Calculated properties

Compound  Space group  lab value  Method  Volume [Å³/atom]
cubic Ba4Sr4SiGe3  P-43m  -  r2SCAN  40.4
triclinic AlIn2Se3  P1  -  MACE-MPA-0+D3(BJ) (machine-learned potential)  28.5
lithium tungstate-I  -  volume = 13.61 Å³/atom (diffraction)  r2SCAN  13.5
orthorhombic Nb2AuC  Cmcm  -  PBEsol  14.6
tetragonal Ti2NbCo  P4/mmm  -  PET-OMat-S (machine-learned potential)  15.4
Be2HgZnTeSe3  Cm  -  MACE-MPA-0+D3(BJ) (machine-learned potential)  22.5
triclinic MgCd3HgSeTe4  P1  -  PBEsol+D3  32.0
orthorhombic B6AlInSb6As2  Fmm2  -  MACE-MPA-0 (machine-learned potential)  20.1
tetragonal Pt3NiAl4  P4/mmm  -  r2SCAN  13.8
monoclinic Ba3Sr3Ir3Al2Ga  Cm  -  SG4  33.8
cubic CsLiSeO4  F-43m  -  r2SCAN+rVV10  18.9
Ta2Ga  I4/mmm  -  PET-OMAD-S (machine-learned potential)  16.8
orthorhombic LaNpAu4Ge4  Cmmm  -  PBEsol  19.6
rhombohedral potassium hexafluorobromate  R-3m  -  PBEsol  15.7
TaVFe  P4/nbm  -  MACE-MPA-0 (machine-learned potential)  14.1
hexagonal Nb2CN  P6_3/mmc  -  r2SCAN  11.2
tetragonal Mn2IrPtSn2  P-4m2  -  PET-OMat-S (machine-learned potential)  19.7
rhombohedral barium hexafluorostannate  R-3m  -  mBEEF  15.6
hexagonal Ti4C2AsP  P-6m2  -  PBEsol  12.6
trigonal RaCd2As2  P-3m1  -  PBEsol  27.8
InSnBr3  R3c  -  PBEsol  36.1
orthorhombic CaNi2Pd2Ga6  Amm2  -  HISS  15.7
Ta4Se5S3  Cm  -  SCAN+rVV10  21.5
monoclinic Nb4NiPt  P2/m  -  HSE06  16.0